DFT results

Formula; Space group; Case; Theory; Remark; Result; experimental value
CuAs2O6; #2; ε_[010] = -2.4%, uniaxial; CAM-B3LYP; -; largest spin moment on one atom 0.730 μB; -
MgCdCoAs2O8; #1; (001) in-plane biaxial strain of +1.6%; DFT (PBEsol); -; "largest spin moment on one atom 2.577 μB; energy relative to the unstrained cell 2.739 meV/atom; mean in-plane stress, positive in tension 2.412 GPa"; -
Fe4Pt; #87; two-up, one-down spin sequence; r2SCAN meta-GGA; -; largest spin moment on one atom 3.012 μB; -
RbTiSe2; #15; -; vdW-DF-C09; -; largest spin moment on one atom 0.954 μB; -
Cs2KMoBr6; Fm-3m; -; PBEsol+SOC; -; "largest spin moment on one atom 2.406 μB; largest orbital moment on one atom, in size 0.024 μB"; -
wolframite-type nickel molybdate; -; -; MS2; -; largest spin moment on one atom 1.644 μB; NiMoO4 (C2/m): ordered moment 1.62 μB (for Ni, 1.5 K, neutron powder diffraction)
Lu2TiNbO7; #8; -; SCAN; -; largest spin moment on one atom 0.462 μB; -
Cd2FeHgTe4; #25; ε_[010] = +0.75%, uniaxial; HISS; -; "largest spin moment on one atom 3.690 μB; energy relative to the unstrained cell 0.283 meV/atom; uniaxial stress, positive in tension 0.355 GPa"; -
NaLiCoS2; #8; -; B3PW91; -; largest spin moment on one atom 2.480 μB; -
Ba2UCuO6; I4/mmm; -; HSE06 hybrid DFT; -; largest spin moment on one atom 0.743 μB; -
KRbU2O6; Fm-3m; -; r2SCAN meta-GGA; -; "largest spin moment on one atom 1.083 μB; median energy of the optical transitions 7.157 eV"; -
LaRu2FeO6; #146; -; HSE06 hybrid DFT; doubtful; largest spin moment on one atom 4.122 μB; -
InCrFBrCl; Pmm2; spins alternating (001) planes; HSE06 hybrid DFT; -; largest spin moment on one atom 3.685 μB; -
Sr2UCu2S5; C2/m; +3% uniaxial strain along [001]; HSE06 hybrid DFT; -; largest spin moment on one atom 1.878 μB; -
Cd2CrAl3O8; #166; in the Zn2CrAl3O8 lattice; r2SCAN meta-GGA; -; largest spin moment on one atom 2.851 μB; -
Mn3Cu3Se8; R-3m; spins parallel; r2SCAN meta-GGA; -; largest spin moment on one atom 3.562 μB; -
NaHoO2; #166; -; PBEsol+SOC; -; "largest spin moment on one atom 3.720 μB; largest orbital moment on one atom, in size 3.142 μB"; -
MnNF; #31; pressure: 8 GPa; PBEsol+U; -; largest spin moment on one atom 2.786 μB; -
Li2MnCl4; #121; (001) in-plane biaxial strain of +1.6%; DFT (PBEsol); -; "largest spin moment on one atom 4.331 μB; magnetocrystalline anisotropy (positive for an easy axis) -0.002 meV/atom; magnetocrystalline anisotropy per volume (positive for an easy axis) -0.014 MJ/m³; orbital moment of the most magnetic element 0.003 μB; energy relative to the unstrained cell 0.207 meV/atom; mean in-plane stress, positive in tension 0.140 GPa"; -
CrBiSe2; #166; in the CrBiS2 lattice; HISS; -; largest spin moment on one atom 3.007 μB; -
SrMnBi2; #119; pressure: 6 GPa; HSE06 hybrid DFT; -; largest spin moment on one atom 4.406 μB; SrMnBi2 (I4/mmm) at ambient pressure: ordered moment 3.75 μB (single crystal, for Mn, 10 K, single-crystal neutron diffraction)
K3CeAs2S8; #14; in the K3CeP2S8 lattice; HSE06 hybrid DFT; -; largest spin moment on one atom 0.970 μB; -
Eu2H3Cl; P-3m1; -; r2SCAN meta-GGA; -; largest spin moment on one atom 6.747 μB; -
tetragonal BFO; -; ε_[100] = +3%, uniaxial; SCAN; -; largest spin moment on one atom 3.948 μB; unstrained BiFeO3 (R3c): ordered moment 3.75 μB (for Fe)
BiIn2FeO6; #146; -; r2SCANh; not the ground state; largest spin moment on one atom 4.127 μB; -
cubic perovskite cesium manganese trichloride; -; (001) in-plane biaxial strain of -1.5%; HLE17; -; largest spin moment on one atom 4.568 μB; -
ZnIrF6; R-3; -; r2SCAN+D3(BJ); -; largest spin moment on one atom 0.601 μB; -
Cr3GaTiSe8; #160; magnetic configuration: parallel; MGGAC; -; largest spin moment on one atom 3.033 μB; -
Cs2PbCrCl6; #225; antiferromagnetic order between adjacent (001) planes; HSE06 hybrid DFT; -; largest spin moment on one atom 3.675 μB; -
K4NiO4; C2/m; spins alternating (010) planes; HSE06 hybrid DFT; -; largest spin moment on one atom 1.019 μB; -
MnPtSe4; #12; -; PBEsol+SOC; -; "largest spin moment on one atom 3.074 μB; largest orbital moment on one atom, in size 0.027 μB"; -
Ca4RuO6; #167; -; r2SCAN meta-GGA; -; largest spin moment on one atom 1.487 μB; -